1. BaMg₂Ga₂N₄ (P4/m): r2SCANh volume per atom 13 A^3/atom
2. Ti4Co7Si4 (R3m): r2SCAN bulk modulus 209 GPa
3. Rh₅Si₄(5 0 2̄) slab (P2₁/m): r2SCAN E_vac − EF 4.8 eV
4. AgInSiS4 (I-4), (100) surface: r2SCAN ionization potential 6.6 eV
5. Bi3VO7 (P-1), interstitial H: derived from HSE06, and from the study of a defect (r2SCAN, against HSE06's band edges) E_form(H⁺) at the H donor level 1.21 eV
6. Li₃SiS (R3̄m): HSE06 theoretical bandgap 1.4 eV
7. Sr5(PO4)3Cl (P63/m), (0001) surface: r2SCAN surface energy per unit area 0.8 J m⁻²
8. KY₃S₅ (Cmcm): r2SCAN+rVV10 bulk modulus 57 GPa
9. Cd₂Be₃Se₅(3 0 1̄) slab (C2): r2SCAN+rVV10 surface energy per unit area 0.6 J m⁻²
10. BiBe₃₁InTe₃₁ (R3m): r2SCAN formation energy -0.4 eV/atom
11. Bi₂MgO₄ (P4₂/mbc): r2SCAN total magnetic moment per atom 0.0 μB per atom
12. Ag2VO2(PO4) (C2/m): HSE06 volume per atom 13 A^3/atom; vs measured: volume = 12.33 Å³/atom (diffraction)
13. K₂Ca(HF₂)₄(1 0 2) slab (P4/nnc): r2SCAN surface energy per unit area 0.3 J m⁻²
14. Mg₃Co₂F₁₂(1 1 0) slab (P4̄2₁m): r2SCAN CO adsorption energy with the functional used in this calculation -0.58 eV
15. Ba₃NiO₄ (R3̄): r2SCAN+U+rVV10 bulk modulus 81 GPa
16. SiPSe (C2), start: r²SCAN: GW (G0W0@r2SCAN) theoretical bandgap 3.0 eV
17. Ba₁₄Ag₁₃ZnSiSb₁₃ (P6̄): HSEsol volumetric mass density 6.51 g cm⁻³, energy relative to the most stable decomposition products 13 meV atom⁻¹
18. Ca₃Al₂F₁₂ (Ia3̄d): HSE06 theoretical bandgap 10.1 eV
19. SnTeO₄F₂ (P2₁), spin-restricted: r2SCAN+rVV10 volumetric mass density 5.95 g cm⁻³, cohesive energy per atom 4.01 eV/atom
20. AlSiCN (P3m1): r2SCAN ε∞ (r2SCAN) 5.35
21. Ba₃NiC₆ (P6₃/m): r2SCAN+rVV10 volumetric mass density 3.97 g cm⁻³, energy relative to the most stable decomposition products 65 meV atom⁻¹, cohesive energy per atom 5.91 eV/atom
22. YSGG garnet: r2SCAN bulk modulus 164 GPa
23. LiCu₄Sb (F4̄3m): r2SCAN theoretical bandgap 0.0 eV
24. HgSnAs₂ (P4̄m2), face: (0 0 1): r2SCAN+rVV10 (001) surface energy (lowest-energy termination) 0.30 J m⁻², work function of the most stable (001) termination 4.43 eV